DFT results

yttrium molybdate (Y₂Mo₃O₁₂) [R3̄c, rhombohedral], (011̄2)-oriented surface by r²SCAN → ionization potential 8.30 eV
NaCdAlP₂ [P2/m, monoclinic] by HSE06 → calculated lowest direct bandgap 2.02 eV
AlPaBr₆Cl₂ [C2, monoclinic] by r²SCAN → average volume per atom 36.2 Å³ per atom
Ti₄C₃N [R3̄m, rhombohedral], single copper impurity atom by r²SCAN → enthalpy of solution of Cu 2.58 eV, heat of solution of copper at its solubility limit 2.58 eV, volume change per Cu solute atom 9.9 Å^3, heat of solution at saturation minus that from the element 0.00 eV
La₃₁SnO₃₂Se₈S₁₆ [Cm, monoclinic] by r²SCAN → magnetic moment 0.00 μB/atom
Li2Cu2Mg2PH4Cl9 [P1], pH: 7 by a Pourbaix diagram (r2SCAN, with tabulated energies of ions and oxides) → Pourbaix decomposition energy at pH 7 and 1.23 V 1.21 eV per atom, mole fraction of constituent elements other than O and H leached or evolved as gas at 1.23 V, pH 7 88 %, volume ratio of oxygen-containing solid products to the parent phase at pH 7 and 1.23 V 0.1
Hf₂N₂Te [P4₂/mmc, tetragonal] by HSEsol → average volume per atom 18.7 Å³ per atom
TaV₂C₂ (0001) [R3̄m, rhombohedral] by r²SCAN → surface energy γ 2.33 J/m²